Computed values

| compound | space group | case | functional | remark | result | experiment |
|---|---|---|---|---|---|---|
| InScN₂(0 1 0) slab | Pna2₁ | 3.5 Å slab | RPBE | doubtful: it includes the strain energy of another functional's geometry | E_surf 1.24 J/m² | - |
| Ge2SSe | Pmc21 | sheet, 3 layers | HSE06@PBE | doubtful | VBM depth below vacuum 4.81 eV | Ge2SSe (alloy, Pnma): ionisation energy 5.6 eV (XPS) |
| LuGaO₃(0 0 1) slab | C2/m | 11.9 Å slab | r2SCAN meta-GGA | - | VBM depth below vacuum 6.65 eV | - |
| RuCo₄(0 0 1) slab | C2/m | 5.3 Å slab | DFT (PBEsol) | - | WF 4.39 eV | - |
| Ga3As2Sb | I-4m2 | (100) surface, 8.2 Å film | DFT (PBEsol) | - | VBM depth below vacuum 4.70 eV | - |
| LiCu₂F₅(0 0 1) slab | Cmcm | 9.7 Å slab | r2SCAN meta-GGA | - | VBM depth below vacuum 7.80 eV | - |
| Ga₃Al₂P₅(0 1 0) slab | Cm | 7.7 Å slab | PBE+D4 | - | E_vac − E_CBM 4.24 eV | - |
| Ba₄Sn₂TiRuO₁₂ | I4/mmm | - | r2SCAN meta-GGA | doubtful: it includes the strain energy of another functional's geometry | alloy formation enthalpy from the P4/mmm parent compounds Ba₂SnTiO₆ and Ba₂SnRuO₆ -3.944 meV atom⁻¹ | - |